DFT results

CdTaNO2 (P4mm, No. 99) was studied in r2SCAN, where its calculated band gap equals 1.01 eV.

Within HSE06, Pd7Pb (Fm-3m, No. 225) (pressure: 2 GPa) is found to have a calculated band gap of 0.00 eV.

Within HISS, ZnTe (F-43m) (+2.4% shear strain between [110] and [001]) is found to have a calculated band gap of 2.56 eV. Experimentally, unstrained ZnTe (F-43m) has a band gap of 2.39 eV (2 K).

Within r2SCAN, In3PAsSb (Pm, No. 6) (ε = -3.6% along [100], all other strain components zero) (remark: doubtful: the gap is so narrow that the bands may be crossed or inverted) is found to have a calculated band gap of 0.11 eV.

ordered Cd0.5Zn0.5S0.5Se0.5 (P63mc, No. 186) was studied in PBE0, where its calculated band gap equals 2.86 eV. As measured, Cd0.5Zn0.5S0.5Se0.5 (wurtzite, P63mc) has a band gap of 2.45 eV (film, 300 K, optical transmission).

Within WC, KIn3P2Te2 (P-4m2, No. 115) (remark: doubtful: the gap is so narrow that the bands may be crossed or inverted) is found to have a calculated band gap of 0.09 eV.

ordered GeS0.25Se0.75 (Pm, No. 6) (uniaxial [010] strain of -1%) was studied in GW (G0W0@PBE), where its calculated band gap equals 1.20 eV. In experiments on GeS0.25Se0.75 (alloy, Pnma), the band gap is 1.27 eV (nanostructure, diffuse reflectance).

Y6UO12 (R-3, No. 148) was studied in r²SCANh, where its calculated band gap equals 3.16 eV.

Within r²SCAN-L, NbSiC2 (R3m) is found to have a calculated band gap of 0.00 eV.

Sc2Co3In (P63/mmc, No. 194) was studied in r2SCAN, where its calculated band gap equals 0.00 eV.

CrFe2Ni9 (P4/mmm, No. 123) was studied in HSE06, where its calculated band gap equals 0.00 eV.

WSeTe (P-6m2, No. 187) was studied in rev-vdW-DF2, where its calculated band gap equals 0.65 eV.

C30H15IN9 (P1, No. 1) (pressure: 2 GPa) was studied in HSE06+D3(BJ) (remark: doubtful: a missing or small moment may come from starting with too little spin, or none), where its calculated band gap equals 0.00 eV.

TiTe2 (P63mc, No. 186) was studied in optB86b-vdW+SOC, where its calculated band gap equals 0.00 eV. Measurements on TiTe2 (P-3m1) find a band gap of 0 eV (metallic, no gap).

Within evGW0@r²SCAN, Mg3BN3 (P4/mmm, No. 123) is found to have a calculated band gap of 1.95 eV.

L12 Pt3Ga (Pm-3m, No. 221) (+6.75% shear, axes [110] and [001]) was studied in HSE06, where its calculated band gap equals 0.00 eV.

ordered Cd0.25Mg0.75O (Pmm2, No. 25) was studied in r2SCAN, where its calculated band gap equals 2.30 eV.

Cd4Se2STe (P1) (P1 order with 80% unlike pairs) was studied in HSE06@PBE, where its calculated band gap equals 1.33 eV.

Within PBEsol, Ba2HfO4 (I4/mmm, No. 139) is found to have a calculated band gap of 3.36 eV.

Within HSE06, Au4MnNiGe2S8 (Amm2, No. 38) is found to have a calculated band gap of 0.00 eV.

Within HSE06, PbNbNO2 (P4/mmm, No. 123) (pressure: 3 GPa) is found to have a calculated band gap of 0.52 eV.

TaW7 (P4/mmm) (-1% biaxial strain in the (100) plane) was studied in LAK, where its calculated band gap equals 0.00 eV.

Within LAK, CsZnBiBr6 (P-31c, No. 163) is found to have a calculated band gap of 4.00 eV.

Within HSE06+D3(BJ), WV2S4Se2 (P3m1, No. 156) is found to have a calculated band gap of 0.00 eV.

Within HSE06, ordered Ba0.5Sr0.5AgAuSnSe4 (P2, No. 3) (+2% (001) biaxial strain) is found to have a calculated band gap of 1.07 eV.

SrCaBi6 (Cmmm) (P4/mmm order) was studied in r2SCAN, where its calculated band gap equals 0.00 eV.

Within r2SCAN, TaSiAs (P3112, No. 151) is found to have a calculated band gap of 0.00 eV.

Li6UO6 (R-3m, No. 166) (uniaxial [1-100] strain of +2%) was studied in DD-RSH-CAM, where its calculated band gap equals 6.55 eV.

Within evGW0@r²SCAN, CdSnO2 (Imma, No. 74) is found to have a calculated band gap of 1.36 eV.

BeZnSe2 (Cm) (+1.6% uniaxial strain along [010], other dimensions held) was studied in r2SCAN, where its calculated band gap equals 2.99 eV.

ordered Cd0.2Zn0.8Se0.6Te0.4 (Cm, No. 8) (+1.6% equibiaxial strain in (001), other strain components zero) was studied in r2SCAN, where its calculated band gap equals 1.17 eV.

Within r²SCAN+rVV10, SeO2 (P42/mbc) (+6.75% shear strain between [110] and [001]) is found to have a calculated band gap of 3.93 eV.